DFT results

| crystal | symmetry | system | functional | remark | result | experimental value |
|---|---|---|---|---|---|---|
| NbSeSBr2 | - | freestanding sheet | DFT (PBEsol) | - | ionization energy 5.23 eV | - |
| Ru$_3$Ir | P-3m1 | -1% biaxial strain in the (11-20) plane | PET-OMat-S (machine-learned potential) | - | energy relative to the unstrained cell 5.529 meV/atom; mean in-plane stress, positive in tension -6.426 GPa | - |
| alpha-NiS | P6$_3$/mmc | +3.6% biaxial strain in the (0001) plane, other dimensions held | r2SCAN meta-GGA | without LO-TO splitting | highest zone-center phonon 265 cm⁻¹ | unstrained NiS (R3m): highest zone-centre phonon 370 cm⁻¹ (Raman) |
| BaAlSiH | P3m1 | +0.5% biaxial strain in the (0001) plane | DFT (PBE) | - | volume 21.3 Å³ per atom | - |
| antifluorite potassium hexachloroplatinate(IV) | Fm-3m, cubic | - | HSE06 hybrid DFT | - | calculated smallest direct gap 3.240 eV | - |
| Cu$_2$MgWO$_6$ | R3 | - | DFT (PBEsol) | - | density 6.884 g/cm³; mean distance to the nearest neighbour 1.951 Å; lattice constant a 5.085 Å; lattice constant c 13.93 Å; mean distance from the Mg site to its 6 nearest neighbours 2.098 Å | - |
| PtSnS$_2$Se$_2$ | P3m1 | - | PBE+D3(BJ) | - | calculated band gap 0.00 eV | - |
| Ti$_2$HfMoC$_4$ | C2/m | +2.4% uniaxial strain along [010] | DFT-LDA | - | density of states within about 0.2 eV of the Fermi level 0.331 states/eV per atom; energy relative to the unstrained cell 8.780 meV/atom; uniaxial stress, positive in tension 11.30 GPa | - |
| ZrTi3O8 | C222 | +2.4% biaxial strain in the (100) plane, other dimensions held | DFT (PBEsol) | - | energy relative to the unstrained cell 15.69 meV/atom; mean in-plane stress, positive in tension 8.737 GPa | - |
| CoPd$_3$Si$_4$ | Pm | at 8 GPa | DFT (PBE) | - | density of states within about 0.2 eV of the Fermi level 0.276 states/eV per atom | - |
| NaSr$_2$O$_6$I | Fm-3m | - | DFT (PBE) | doubtful | hole mass (harmonic mean over directions) 1.438 m_e | - |
| WMoS$_4$ | P-6m2 | - | PBE+D3(BJ) | - | lattice constant a 3.152 Å; lattice constant c 12.12 Å; density 6.500 g/cm³; mean distance to the nearest neighbour 2.404 Å; shortest distance from S to its first shell of neighbours 2.400 Å; longest distance from S to its first shell of neighbours 2.407 Å | - |